When Sn2ZrSe4 (space group #55) is calculated with r2SCAN+rVV10, the density is 5.36 g/cm³, the energy above competing phases is 37 meV/atom and the cohesive energy is 4.28 eV/atom.
We ran diffusion Monte Carlo on cohesion (with LDA's fixed nodes) on Ca2SbH (space group #129) and found that its cohesive energy by diffusion Monte Carlo is 3.17 eV per atom.
When Mn4SrO8 (space group #12) is calculated with HSE, the Young's modulus in HSE06 is 118 GPa, the shear modulus in HSE06 is 47 GPa, the bulk modulus in HSE06 is 83 GPa and the acoustic impedance is 24.26 MRayl.
We ran HSE on MgB12C2 (space group Imma) and found that its calculated band gap is 2.9 eV.
When Al4CoFe2 (space group #139) is calculated with r²SCAN, the bulk modulus is 130 GPa.
We ran HSE on MgY4S7 (space group #8) and found that its calculated band gap is 1.8 eV.
We ran PBEsol+DMFT at 600 K with a fixed double counting on Ga2Fe6B (space group #225) (double counting: fixed, bands: pbesol, kelvin: 600) and found that its magnetic ions' share of the states at the poorer edge of the gap by DMFT, taken as 0 if there is no gap or a wide band sets it is 0.00 % and its mean lasting moment of the Fe atoms by DMFT is 1.40 μB.
When a (023) slab of MoLi3O4 (space group #59) is calculated with r²SCAN, the work function is 2.9 eV.
When the (001) surface of Ag2In2SeS3 (space group C2) is calculated with r2SCAN+rVV10, the surface energy is 0.5 J/m².
We ran r²SCAN on Mn (space group I-43m) and found that its largest atomic moment is 3.93 μB, its magnetisation is 0.30 T and its size of the spin polarisation at Fermi level is 14 %. Measurements on Mn (I-43m) find an ordered moment of 0.6 μB (for Mn).
When BCl3 (boron trichloride) (space group #176) is calculated with rev-vdW-DF2, the net magnetic moment is 0.0 μB per atom.
We ran r²SCAN on Al2CoZr6 (space group #189) (remark: the magnetic order is undecided) and found that its largest atomic moment is 0.11 μB, its magnetisation is 0.08 T, its size of the spin polarisation at Fermi level is 12 % and its lead of parallel spins over the best other order is 3 meV per magnetic atom.
We ran HSE on defect chalcopyrite cadmium gallium selenide and found that its calculated band gap is 2.4 eV. When it is measured, the band gap is 2.43 eV (defect chalcopyrite, 298 K).
We ran r²SCAN on Sc2MoO10Te2 (space group #14) and found that its bulk modulus is 47 GPa.
When ordered InSb0.75P0.25 (space group #25) is calculated with HSE, the formation energy is -0.2 eV per atom.
When Ti3O (space group #163) is calculated with r²SCAN, the bulk modulus is 166 GPa.